DFT results

Zn2MgSe3 [Imm2], uniaxial strain ε = +3% along [001]; GLLB-SC; hole effective mass (harmonic mean over directions): 0.393 m₀
MnMgOS [Cm]; PBEsol; magnetization M: 0.00 μ_B/atom
ZrSSe, atomically thin sheet; HSE06@PBE; theoretical bandgap: 1.40 eV
Cd2SeTe [P3m1], +2.25% (0001) biaxial strain, out-of-plane dimension fixed; bond-order (force field); frequency of the lowest Γ-point optical mode (negative values denote imaginary frequencies): 55.97 cm-1
tin(IV) oxide [P6_422]; PBEsol; average volume per atom: 22.7 Å³/atom; vs measured: SnO2 (P42/mnm): volume 11.97 Å³/atom (diffraction)
MgRh [Pm-3m], on the lattice of MgAg; SCAN; avg. Fermi velocity vF: 6.242 10⁵ m/s
Al7NiPt2Ru4 [P4mm], uniaxial strain ε = -1.6% along [110]; PBEsol; theoretical bandgap: 0.00 eV
VTi2HfS8 [Pmmm], (100) plane strained biaxially by -1%; PBE; longest Ti–neighbour distance in the first coordination sphere: 2.577 Å; strain perpendicular to the (100) plane: 1.039 %
Zr2S3Se [P3m1]; r2SCAN; CBM effective mass: 0.66 m₀
AlSc2Cu3O6 [C2/m]; PBE; frequency of the lowest Γ-point optical mode (negative values denote imaginary frequencies): 59.00 cm-1
SiC [P3m1]; PBEsol; frequency of the lowest Γ-point optical mode (negative values denote imaginary frequencies): 177.7 cm-1
Al2Ga2La3Cl [Cm], uniaxial strain ε = +0.8% along [010]; PBEsol; average volume per atom: 23.7 Å³/atom